Q: What does HSE give for GaSbO<sub>4</sub> [Cmmm]?
A: The calculated least direct gap is 3.05 eV.

Q: What does r²SCAN give for Ca<sub>2</sub>GeSiN<sub>4</sub> [I-42m]?
A: The density is 3.76 g/cm³, the energy above competing phases is 361 meV/atom and the cohesive energy is 4.75 eV/atom.

Q: What does derived from G0W0@HSE06 give for Al4SnO7 [Pmn21]?
A: The widening of HSE06's gap by G0W0 is 1.76 eV.

Q: What does r²SCAN+U+rVV10 give for Y2W2O7 [C2/m]?
A: The energy of formation is -3.0 eV per atom.

Task: estimate the r²SCAN result for a (101) slab of chalcopyrite AlCuSe<sub>2</sub> [I-42d].
Answer: surface energy 0.5 J/m²

Q: What does r²SCAN give for Ir<sub>3</sub>FeY<sub>2</sub> [P6<sub>3</sub>/mmc]?
A: The density is 12.78 g/cm³, the energy above competing phases is 28 meV/atom, the cohesive energy is 6.46 eV/atom and the states at Fermi level is 0.60 per eV per atom.

Task: estimate the HSE result for AlInAg<sub>2</sub>Te<sub>4</sub> [I-4].
Answer: calculated band gap 1.5 eV

Q: What does r²SCAN give for T2-Al<sub>2</sub>MgC<sub>2</sub>?
A: The density is 2.98 g/cm³, the energy above competing phases is -35 meV/atom and the cohesive energy is 5.01 eV/atom.

Task: estimate the the RPA on formation and cohesion (on r²SCAN's orbitals) result for anti-K2NiF4-type Sr<sub>4</sub>P<sub>2</sub>O.
Answer: cohesive energy by the RPA 3.95 eV per atom and formation energy by the RPA -1.77 eV per atom

Q: What does r²SCAN+rVV10 give for Y<sub>3</sub>GeN<sub>2</sub> [Cmcm] (treated as non-magnetic)?
A: The volume is 18 Å³ per atom.

Task: estimate the HSE result for Hf<sub>3</sub>Lu<sub>4</sub>O<sub>12</sub> [P-1].
Answer: calculated band gap 6.1 eV

Task: estimate the r²SCAN+rVV10 result for Rb<sub>2</sub>SiAs<sub>2</sub> [Ibam].
Answer: volume 32 Å³ per atom

Task: estimate the r²SCAN+rVV10 result for Na3BeH5 [I4/mcm].
Answer: density 1.42 g/cm³, energy above competing phases 6 meV/atom and cohesive energy 2.42 eV/atom

Task: estimate the r²SCAN+U result for α-Mn<sub>2</sub>GeO<sub>4</sub>.
Answer: shear modulus 47 GPa and Young's modulus 124 GPa

Q: What does HSE give for CuNaS<sub>2</sub> [P2<sub>1</sub>/c]?
A: The calculated band gap is 1.7 eV.

Task: estimate the HSE result for Rh<sub>2</sub>CaO<sub>4</sub> [Pnma].
Answer: calculated least direct gap 2.80 eV and calculated band gap with spin-orbit coupling 2.79 eV

Q: What does r²SCAN+rVV10 give for a (100) slab of Hg<sub>4</sub>SeS<sub>3</sub> [Pmn2<sub>1</sub>]?
A: The surface energy is 0.3 J/m².

Q: What does r²SCAN give for Mo<sub>2</sub>CuTmO<sub>8</sub> [C2/c]?
A: The energy of formation is -2.4 eV per atom.

Q: What does HSE give for KGaTe2 [I-42d]?
A: The calculated least direct gap is 2.13 eV.

Task: estimate the r²SCAN+U result for CoOF [P2<sub>1</sub>].
Answer: bulk modulus 167 GPa

Task: estimate the r²SCANh result for rhombohedral ScCuO<sub>2</sub>.
Answer: calculated least direct gap 3.29 eV, density 4.60 g/cm³ and energy above competing phases 0 meV/atom
Experiment gives ScCuO2 (R-3m) an optical gap of 3.88 eV (3-layer polytype, powder, UV-vis absorption spectra).

Q: What does r²SCAN give for chalcopyrite AgAlSe2 [I-42d]?
A: The density is 4.94 g/cm³, the energy above competing phases is -49 meV/atom and the cohesive energy is 3.62 eV/atom.
Experiment gives it a density of 5.07 g/cm³ (chalcopyrite, X-ray).

Q: What does r²SCAN give for Ba<sub>2</sub>HBr<sub>2</sub>F [P4/nmm]?
A: The shear modulus is 18 GPa and the Young's modulus is 47 GPa.

Task: estimate the r²SCAN result for Pt<sub>3</sub>Ta [Pmmn].
Answer: density 20.40 g/cm³, energy above competing phases -73 meV/atom, cohesive energy 7.01 eV/atom and states at Fermi level 0.50 per eV per atom